## HfN$_{4}$Ti$_{3}$ [Cmmm], (001) in-plane biaxial strain of +1%
PET-OMAD-S (machine-learned potential) results
volume per atom: 10.0 Å^3/atom

## AlAsGaN [R3m], +1% [0001] uniaxial strain
PET-MAD-S 1.6 (machine-learned potential) results
volume per atom: 16.1 Å^3/atom

## Al$_{3}$NiPt [P3m1], -1.6% [1$\bar{1}$00] uniaxial strain
PBE results
density of states N(E) averaged over approximately E$_{F}$ ± 0.2 eV: 0.215 states/eV per atom
strain energy: 2.252 meV per atom
uniaxial stress σ (positive in tension): -3.032 GPa

## MgAl2TiO6 [P4/mmm]
SCAN results
hole effective mass (harmonic mean over directions): 0.700 m0

## TaSi3C4 [P3m1]
PBE results
volume per atom: 11.4 Å^3/atom

## Co$_{4}$Fe$_{5}$Pd [P4/mmm], (001) in-plane biaxial strain of -1%
PBE results
out-of-plane strain normal to (001): 1.371 %

## Al$_{2}$GaIn$_{5}$Te$_{8}$ [C2]
optB86b-vdW results
remark: doubtful: it includes the strain energy of another functional's geometry
E$_{f}$: -0.31 eV atom⁻¹

## Ga4Te2SeS [P3m1], +1.2% biaxial strain in the (0001) plane
PET-MAD-S 1.6+D3(BJ) (machine-learned potential) results
remark: without LO-TO splitting
highest Γ-point phonon frequency: 304 cm⁻¹

## C [Fd-3m], +2% biaxial strain in the (001) plane
CHGNet 0.3.0 (machine-learned potential) results
volume per atom: 5.8 Å^3/atom
experimental value: unstrained C (Fd-3m): volume = 5.67 Å³/atom (293 K, diffraction)

## BeHgS$_{2}$ [P3m1]
revPBE results
hole effective mass (harmonic mean over directions): 0.422 m0

## B1 SSc, (111) in-plane biaxial strain of +1.5%
PBE results
frequency of the lowest Γ-point optical mode (negative values denote imaginary frequencies): 297.6 cm⁻¹

## Bi$_{2}$NaZn$_{4}$ [R$\bar{3}$m], keeping the NaAg$_{4}$Bi$_{2}$ lattice
PBEsol results
density of states N(E) averaged over approximately E$_{F}$ ± 0.2 eV: 0.345 states/eV per atom

## CdHgS$_{2}$ [Cm]
PBE results
volume per atom: 26.5 Å^3/atom

## Ta2Nb2WSi5 [R-3m]
LAK results
density of states N(E) averaged over approximately E$_{F}$ ± 0.2 eV: 0.552 states/eV per atom

## AuPdSn$_{8}$ [C222], (100) in-plane biaxial strain of +1.5%
r²SCAN results
volume per atom: 25.3 Å^3/atom

## Mg$_{3}$O$_{8}$Zn$_{5}$ [Cm], uniaxial strain ∥ [100]: -1.5%, transverse dimensions constant
PBEsol results
average nearest-neighbor distance ⟨d$_{NN}$⟩: 1.962 Å
shortest O nearest-neighbour distance: 1.952 Å
maximum first-shell bond length around oxygen: 1.988 Å

## Mo$_{2}$N$_{3}$Zr [P6$_{3}$22]
PET-OMat-S (machine-learned potential) results
bulk modulus B: 289 GPa

## AsNb$_{3}$P$_{2}$ [Cm], Cm-type order, 50% pairs of dissimilar atoms
r²SCAN results
E$_{f}$: -1.00 eV atom⁻¹

## cubic perovskite F$_{3}$MgRb
GW (G₀W₀@PBEsol) results
computed E$_{g}$ (direct): 11.42 eV

## SSe$_{7}$Ta$_{2}$W$_{2}$ [P3m1]
rev-vdW-DF2 results
density of states N(E) averaged over approximately E$_{F}$ ± 0.4 eV: 0.362 states/eV per atom

## Hg2Zn5STe6 [R3m]
SevenNet-0+D3(BJ) (machine-learned potential) results
volume per atom: 28.7 Å^3/atom

## beta-pyrochlore CsO$_{6}$W$_{2}$, (001) in-plane biaxial strain of +1%
PBE results
density ρ: 6.868 g/cm³
average nearest-neighbor distance ⟨d$_{NN}$⟩: 2.099 Å
shortest Cs nearest-neighbour distance: 3.278 Å
maximum first-shell bond length around cesium: 3.341 Å
out-of-plane strain normal to (001): -0.716 %

## Ag$_{3}$Br$_{2}$Cl [P$\bar{3}$m1]
HSE06@PBE results
computed band-gap energy: 2.03 eV

## WPCl [P-6m2]
LDA results
frequency of the lowest Γ-point optical mode (negative values denote imaginary frequencies): 32.81 cm⁻¹